According to r2SCAN+rVV10, monoclinic Ge₂SSeSn₂Te₂ in Pm, No. 6 has a calculated minimum direct band gap of 0.544 eV.
According to PBE+D3(BJ), WMo3S8 in Imm2 (-0.75% uniaxial strain along [100]) has a longest S bond length in the first coordination shell of 2.408 Å and an average transverse strain of 0.133 %.
In experiments on LaMnSi2 (Cmcm), a = 4.191, b = 17.68, c = 4.073 Å (powder X-ray diffraction, on the paper's own axes). According to PBEsol, orthorhombic LaMnSi₂ in Cmcm, No. 63 (-2% biaxial strain in the (010) plane) has an a of 4.025 Å, a b-axis length of 17.81 Å, a unit-cell edge length c of 3.912 Å, a volumetric mass density of 5.921 g/cc, a mean nearest-neighbour (NN) spacing of 2.513 Å and a minimum first-shell coordination distance d_min of Mn of 2.328 Å.
According to PET-OMat-S (machine-learned potential), rhombohedral AsCl₂Li₅ in R3̄m, No. 166 (at 6 GPa) has a volume of 15.7 Å^3/atom.
According to PBEsol, hexagonal GaInO₆Y₂ in P6̄m2, No. 187 (+1% biaxial strain in the (0001) plane) has a strain perpendicular to the (0001) plane of -1.141 %.
According to r2SCAN, monoclinic CSi₇ in Pm, No. 6 has a S-wave velocity of the polycrystalline material of 5.540 km/s and a θ_D from the mean sound velocity of 704.8 K.
At the PBE level, Al3As2Sb in P3m1 shows a calculated minimum direct band gap of 0.718 eV.
According to PBEsol, CuAu-ordered AsGa₂P in P4̄m2, No. 115 (-3% biaxial strain in the (001) plane, other dimensions held) has a lowest optical-branch frequency at the BZ center (negative for an imaginary mode) of 74.02 cm⁻¹.
At the PBE+D3(BJ) level, trigonal MoSSe in P3̄m1, No. 164 shows a volume of 18.4 Å^3/atom.
At the LDA level, rhombohedral PbSi₆Sn in R3m, No. 160 shows a lowest optical-branch frequency at the BZ center (negative for an imaginary mode) of 48.29 cm⁻¹.
At the PBE+U level, Gd3Pd4Bi8 in Pbam shows a largest atomic spin magnetic moment of 6.970 μB.
According to MS2, tetragonal Ge₅Si₃Sn₂ in I4̄m2, No. 119 (-2.4% uniaxial strain along [110]) has an energy difference ΔE with respect to the unstrained lattice of 3.892 meV per atom and a stress along the uniaxial loading direction (positive for tension) of -2.116 GPa.